Computed values

tetragonal NiPtAg₂Co₄ [P4/mmm] was studied in PET-OMat-S (machine-learned potential), where its V/N equals 13.4 Å³ per atom.
AlGaN2 [P4/mmm] (+1% uniaxial strain along [110]) was studied in PBE+D3, where its V/N equals 9.1 Å³ per atom.
Within MACE-MPA-0 (machine-learned potential), tetragonal InAgTi₂O₆ [I4̄2m] is found to have a V/N of 11.4 Å³ per atom.
orthorhombic Ti₃NbIrCu₅ [Amm2] (under 8 GPa) was studied in r2SCAN, where its V/N equals 13.4 Å³ per atom.
Within r2SCAN, sulvanite Cu3NbS4 [P-43m] (-1% uniaxial strain along [001]) is found to have a V/N of 20.5 Å³ per atom. Experimentally, unstrained Cu3NbS4 (P-43m) has a volume of 20.80 Å³/atom (294 K, diffraction).
monoclinic PtPdSi₂ [Pm] was studied in PET-OMat-S (machine-learned potential), where its V/N equals 15.2 Å³ per atom.
monoclinic HfSnSe₄ [C2/m] (+3.6% equibiaxial strain in (100)) was studied in PET-OMat-S+D3(BJ) (machine-learned potential), where its V/N equals 25.9 Å³ per atom.
Within SevenNet-0 (machine-learned potential), W2MoN3 [Imm2] (+1.2% biaxial strain in the (001) plane) is found to have a V/N of 10.5 Å³ per atom.
tetragonal Ni₂RuCuAl₂ [P4̄m2] (under 5 GPa) was studied in PBEsol, where its V/N equals 14.3 Å³ per atom.
CaZnO2 [P3m1] was studied in PBEsol, where its V/N equals 14.5 Å³ per atom.
CsCl-type CsI [Pm-3m] (at 2 GPa) was studied in CHGNet 0.3.0 (machine-learned potential), where its V/N equals 44.2 Å³ per atom. Measurements on CsI (Pm-3m) at ambient pressure find a volume of 47.62 Å³/atom (diffraction).
Within LAK, SiO2 [Fd-3m] is found to have a V/N of 16.8 Å³ per atom. In experiments on it, the volume is 15.04 Å³/atom (diffraction).
hexagonal Zr₃Al₃C₅ [P6₃/mmc] was studied in SevenNet-0 (machine-learned potential), where its V/N equals 12.4 Å³ per atom.
tetragonal Cs₃ZnBr₅ [I4/mcm] (-4.5% equibiaxial strain in (001)) was studied in r2SCAN, where its V/N equals 37.8 Å³ per atom.
Si2N2O [Cmc21] (at 4 GPa) was studied in AM05, where its V/N equals 11.6 Å³ per atom. As measured, Si2N2O (Cmc21) at ambient pressure has a volume of 11.81 Å³/atom (diffraction).
Within PBEsol, TlPO3 [P-421c] (+0.5% uniaxial strain along [001]) is found to have a V/N of 15.9 Å³ per atom.
Nb [Im-3m] (at 4 GPa) was studied in PBEsol, where its V/N equals 17.1 Å³ per atom. Experiment gives Nb (Im-3m) at ambient pressure a volume of 17.98 Å³/atom (diffraction).
monoclinic Mn₃InGaO₆ [Cm] was studied in PBE+U, where its V/N equals 13.1 Å³ per atom.
trigonal ordered InSb₀.₂₅As₀.₇₅ [P3m1] was studied in PBEsol, where its V/N equals 29.6 Å³ per atom.
Within PBE, rock-salt LaN is found to have a V/N of 18.7 Å³ per atom. Experiment gives LaN (Fm-3m) a volume of 18.30 Å³/atom (diffraction).
BaCuF4 [Cmc21] (+3% biaxial strain in the (001) plane) was studied in MACE-MPA-0+D3(BJ) (machine-learned potential), where its V/N equals 15.4 Å³ per atom. Measurements on unstrained BaCuF4 (Cmc21) find a volume of 14.46 Å³/atom (diffraction).
Within PBEsol, In2CuSn [P21/m] is found to have a V/N of 21.6 Å³ per atom.
Within PBEsol, trigonal InAl₂P₃ [P3m1] (-3.6% equibiaxial strain in (0001)) is found to have a V/N of 20.9 Å³ per atom.
GeSnO4 [Cmmm] was studied in PBE, where its V/N equals 11.3 Å³ per atom.